Benchmark for C5H5CuIN3O2 (P21/c)

Volume. Calculations give 11.4 Å³/atom with r²SCAN+rVV10. In the lab it is 12.17 Å³/atom (298 K, diffraction).